HSE06 gives a (001)-oriented film of La2Au4Ag3 (about 7 Å thick (on the ordered crystal's own axes), with Zn for the outermost Au) a calculated band gap of 0.00 eV. r2SCAN predicts that a neutral Al vacancy (site 5 of 6) in Ir3RhAl6 (P3m1) (30-atom cell) has a density of states within about 0.4 eV of the Fermi level of 0.466 states/eV per atom. PET-MAD-S 1.6 (machine-learned potential) predicts that Sr8RhAu2 (C2/m) has a lowest optical phonon at the zone centre (negative if imaginary) of 15.22 cm⁻¹. HSE06 gives a neutral Mg vacancy in Mg2Sc2Au2AgZn (P-4m2) (32-atom cell) a density of states within about 0.4 eV of the Fermi level of 0.451 states/eV per atom. HSEsol gives a neutral Ca vacancy (site 2 of 2) in SrCa2YPd (P4/mmm) (30-atom cell) a density of states within about 0.4 eV of the Fermi level of 0.755 states/eV per atom. MACE-MPA-0 (machine-learned potential) predicts that Ba2SrO3 (Immm) has a volume of 20.4 Å³/atom. PBEsol predicts that the (110) surface of Y2V2O7 (C2/m) (16.0 Å film) has a surface energy of 0.98 J/m2. r2SCAN gives Sc5GeSe3S2 (Cm) a transverse speed of sound in a polycrystal of 3.532 km/s and an elastic Debye temperature of 420.3 K. LDA predicts that Ti4GaS8 (F-43m) has a density of states within about 0.4 eV of the Fermi level of 0.660 states/eV per atom. PBEsol predicts that Au substituting for B in chalcopyrite CuBSe2 (I-42d) (1 in 10) has a calculated widest gap near the Fermi level of 1.385 eV and a calculated gap between filled and empty levels of 0.000 eV. r2SCAN+D3(BJ)-ATM+SOC gives the (110) surface plane of Ti5Pt4Pd (P4/mmm) (7.9 Å film) a density of states within about 0.2 eV of the Fermi level of 1.142 states/eV per atom. GAM predicts that Zr6RuIn (R-3) has a density of states within about 0.2 eV of the Fermi level of 1.086 states/eV per atom. MACE-MPA-0 (machine-learned potential) predicts that BaSrSnTiO6 (F-43m) has an elastic Debye temperature of 547.8 K. r2SCAN gives Cd3ZnSSe3 (Amm2) a formation energy of -0.77 eV/atom. SevenNet-0 (machine-learned potential) predicts that IrPd2AgO6 (R3) has a formation energy of -0.40 eV/atom. HSE06 gives the (100) surface of PtSbAs (P21/c) (12.5 Å film) (remark: doubtful: it includes the strain energy of another functional's geometry) a surface energy of 0.90 J/m2. PBEsol predicts that a Mo atom occupying a vanadium lattice site (Mo_V) in Nb2V3Rh (P63/mmc) (5.56% Mo) has a density of states within about 0.4 eV of the Fermi level of 1.060 states/eV per atom. HSE06 predicts that the (100) surface of Mg3MnO4 (I4/mmm) (4.3 Å film) (remark: not the ground state) has an ionization energy of 3.85 eV. SevenNet-l3i5 (machine-learned potential) predicts that Ti6Ga2C (Fm-3m) has a volume of 15.5 Å³/atom. PBEsol gives the (001) surface plane of KLiCu2Br4 (I222) (12.5 Å film) a surface energy of 0.09 J/m2. HSEsol gives the (11-20) surface plane of Pb2CdSTe2 (P-3m1) (10.8 Å film) a calculated band gap of 1.43 eV. PBEsol predicts that an Y atom occupying a Sr lattice site (Y_Sr) in Na2SrO2 (P-3m1) (1 in 6) has a substitution energy of -0.31 eV. HISS predicts that a neutral F vacancy (site 2 of 3) in Rb2KYF6 (P21/c) (40-atom cell) has a calculated widest gap near the Fermi level of 7.428 eV, a calculated gap between filled and empty levels of 1.401 eV, a net spin moment of the cell of 1 μB and a largest spin moment on one atom of 0.045 μB. r2SCAN-L predicts that AuCu5 (P-62m) (remark: doubtful: it includes the strain energy of another functional's geometry) has a formation energy of 0.01 eV/atom. SevenNet-l3i5 (machine-learned potential) predicts that Co5Se8 (F-43m) has a formation energy of -0.30 eV/atom. MEAM (force field) predicts that hcp Ni has a volume of 10.9 Å³/atom. Measurements on Ni (Fm-3m) find a volume of 10.94 Å³/atom (293 K, diffraction). r2SCAN+SOC gives the (110) surface plane of Hf5C4N (I4/m) (10.3 Å film) a calculated band gap of 0.00 eV. mBEEF gives TaCo4Al5 (P4/mmm) a calculated band gap of 0.00 eV. r2SCAN+SOC predicts that the (110) surface plane of V8Au (I4/mmm) (6.3 Å film) has a work function of 4.68 eV. HSE06 predicts that the (10-10) surface plane of Sc2Te3 (R-3) (8.1 Å film) has a mean distance to the nearest neighbour of 2.766 Å, a distance between the film's outermost nuclei of 7.113 Å and a shortest distance between two atoms of 2.680 Å. HSE06 gives a Ta atom occupying a Zn lattice site (Ta_Zn) in chalcopyrite ZnSnP2 (I-42d) (1 in 8) a substitution energy of 2.16 eV. WC predicts that a neutral Fe vacancy (next to 5 Ni and 7 Pt) in Fe3Pt4PdNi4 (Pm) (24-atom cell) has a density of states within about 0.4 eV of the Fermi level of 0.847 states/eV per atom, a spin polarisation near the Fermi level of -39.06 %, a net spin moment of the cell of 24.64 μB and a largest spin moment on one atom of 3.155 μB.